Calculated properties

Experimentally, K2NiO2 (I4/mmm) has a volume of 20.06 Å³/atom (diffraction). With r²SCAN, we obtain for tetragonal K₂NiO₂ (I4/mmm) a volume of 19.6 Å³/atom.
With r2SCAN+U, we obtain for tetragonal Cs₂F₆Fe (I4/mmm) a volume of 20.0 Å³/atom.
Calculations on monoclinic AuCl₄PdRb (P2₁/c) with r²SCAN yield a volume of 28.6 Å³/atom.
Calculations on rhombohedral Ca₆Mn₂N₆Ni (R-3) with r2SCAN+rVV10 yield a volume of 14.6 Å³/atom.
With GGA-PBEsol, we obtain for orthorhombic Ca₄LaSbTe₄ (Immm) a volume of 31.8 Å³/atom.
With GGA-PBE, we obtain for Mn(N3)2 (P-3m1) a volume of 14.9 Å³/atom.
Experiment gives Ba3Nb2O8 (R-3m) a volume of 17.29 Å³/atom (diffraction). With r2SCAN+rVV10, we obtain for Ba3Nb2O8 (Cm) a volume of 17.1 Å³/atom.
Calculations on orthorhombic La₂Os₂Zn (Immm) with r²SCAN yield a volume of 22.6 Å³/atom.
Calculations on Y2Fe2B2C (C2/m) with r²SCAN yield a volume of 13.3 Å³/atom.
Calculations on La4Sb3O4 (Amm2) with r2SCAN+rVV10 yield a volume of 23.3 Å³/atom.
Calculations on cubic Li₃O₁₂U₄ (Im-3) with r²SCAN yield a volume of 13.5 Å³/atom.
As measured, AlCsO4Si (Pna21) has a volume of 16.22 Å³/atom (diffraction). With r2SCAN0, we obtain for ABW-type AlCsO₄Si a volume of 16.2 Å³/atom.
With r²SCAN, we obtain for monoclinic Cu₃FeO₈Pd (Cm) a volume of 10.8 Å³/atom.
Calculations on Cs2NaP7 (P1) with HSEsol yield a volume of 34.5 Å³/atom.
With r2SCAN+rVV10, we obtain for tetragonal Bi₂MgMn₂ (P4₂/nnm) a volume of 28.1 Å³/atom.
With r²SCAN, we obtain for monoclinic B₂Be₂O₅ (C2/c) a volume of 9.4 Å³/atom.
Calculations on orthorhombic Al₂CaPd₃ (Imma) (spin polarization neglected) with r²SCAN yield a volume of 17.7 Å³/atom.
With r2SCAN+rVV10, we obtain for orthorhombic Br₂Cl₂Rb₂Sr (I2₁2₁2₁) (spin polarization neglected) a volume of 31.3 Å³/atom.
Calculations on trigonal Eu₂F₃I (P-3m1) with r²SCAN yield a volume of 19.8 Å³/atom.
With r2SCAN+D3, we obtain for monoclinic Bi₂ClS₄Sc (C2/m) a volume of 22.9 Å³/atom.
In the lab, BaZnF4 (Cmc21) shows a volume of 14.79 Å³/atom (50 K, diffraction). Calculations on orthorhombic barium zinc fluoride (Cmcm) with r2SCAN+rVV10 yield a volume of 14.1 Å³/atom.
Calculations on monoclinic FeKMnO₄ (P2₁/m) with r2SCAN+U yield a volume of 13.5 Å³/atom.
Calculations on triclinic ITeZr (P-1) with r²SCAN yield a volume of 34.5 Å³/atom.
Experiment gives AgBaSe3Y (Cmcm) a volume of 26.36 Å³/atom (diffraction). With r²SCAN, we obtain for orthorhombic AgBaSe₃Y (Cmcm) a volume of 27.2 Å³/atom.